Calculated properties

Cs3GeF7 (No. 127) by r2SCAN → energy of formation -2.99 eV/atom
Ba2MnTcO6 (P63mc) by r2SCAN → energy of formation -2.50 eV/atom
strontium monofluoride (SrF) (No. 225) by PBE → energy of formation -2.35 eV/atom
Y2Mn2GaGe3 (No. 119) by r2SCAN → energy of formation -0.63 eV/atom
L10 PtZn (P4/mmm) by PBE → energy of formation -0.56 eV/atom
Ca3Fe4O9 (No. 12) by r²SCAN+U → energy of formation -2.29 eV/atom
yttrium scandate (YScO3) (No. 161) by r2SCAN → energy of formation -3.83 eV/atom
lead bromide (PbBr2) (No. 11) by HSEsol → energy of formation -0.98 eV/atom; vs measured: PbBr2 (Pnma): formation enthalpy -278.7 kJ/mol (standard enthalpy quoted from a thermochemical table)
Li5PdSb2 (No. 224) by r2SCAN → energy of formation -0.67 eV/atom
NbMo2Al (P42/mmc) by r2SCAN → energy of formation -0.26 eV/atom
WPdP8 (No. 163) by r2SCAN → energy of formation -0.26 eV/atom
CaGeO2(OH)2 (No. 9) by r²SCAN+rVV10 → energy of formation -2.03 eV/atom
B4O5F2 (Pnma) by r2SCAN → energy of formation -2.66 eV/atom
Ba2RhH5 (No. 31) by r2SCAN → energy of formation -0.64 eV/atom
ScHf2Pt3Sn3 (No. 119), nonmagnetic calculation by PBE → energy of formation -0.97 eV/atom
KCrFeP2 (P4/nmm) by r2SCAN → energy of formation -0.51 eV/atom
Na3BiO4 (No. 12) by r2SCAN → energy of formation -1.51 eV/atom; vs measured: Na3BiO4 (P2/c): formation enthalpy -288 kcal/mol, or -1.56 eV/atom (298 K)
foordite (tin niobate) by PBE → energy of formation -2.37 eV/atom
Na2Cr3As3 (Pm) by r2SCAN → energy of formation -0.38 eV/atom
Pt2AuS2Cl2 (No. 12) by r²SCAN+D4 → energy of formation -0.43 eV/atom
FeCoNi (No. 44) by r2SCAN → energy of formation -0.01 eV/atom
PNH3I3 (No. 8) by optB86b-vdW → energy of formation -0.21 eV/atom
ordered MnSe0.5S0.5 (No. 166) by r²SCAN+rVV10 → energy of formation -0.99 eV/atom
Na3Co2O5 (No. 2) by r²SCAN+U → energy of formation -1.43 eV/atom